First-principles data

crystal; space group; functional; result; observed
triclinic RbAg2VCl8; P-1; r2SCAN+rVV10 shifted to the HSE06 gap; "refractive index at 589 nm (at 28° from b) 0.83; refractive index at 589 nm (at 33° from a) 1.99; refractive index at 589 nm (at 54° from c) 2.38"; -
spinel iron thioindate; -; DFT-HSE06; calculated least direct gap 1.65 eV; FeIn2S4 (alloy, Fd-3m): band gap 1.46 eV (20 K, optical transmission)
orthorhombic Lu2FeB6; Pbam; DFT-r2SCAN; "mean Bader basin volume (Lu) 11.7 Å³; mean Bader basin volume (Fe) 10.2 Å³; mean Bader basin volume (B) 8.9 Å³"; -
AgScSnSe3; Cmcm; r2SCAN shifted to the HSE06 gap; "refractive index at 589 nm (along a) 4.34; refractive index at 589 nm (along b) 5.08; refractive index at 589 nm (along c) 4.35"; -
HgCr2O7; P32; r2SCAN+rVV10; mean electron mass 4.50 electron masses; -
tetragonal YbAg2; I4/mmm; DFT-r2SCAN; energy of formation -0.27 eV per atom; -
LaY2In6; P6/mmm; DFT-r2SCAN; "wavelength (dip in reflectance) 410 nm; reflectance (dip in reflectance) 51 %"; -
La5Ga2Ge; I4/mcm; DFT-r2SCAN; energy of formation -0.64 eV per atom; -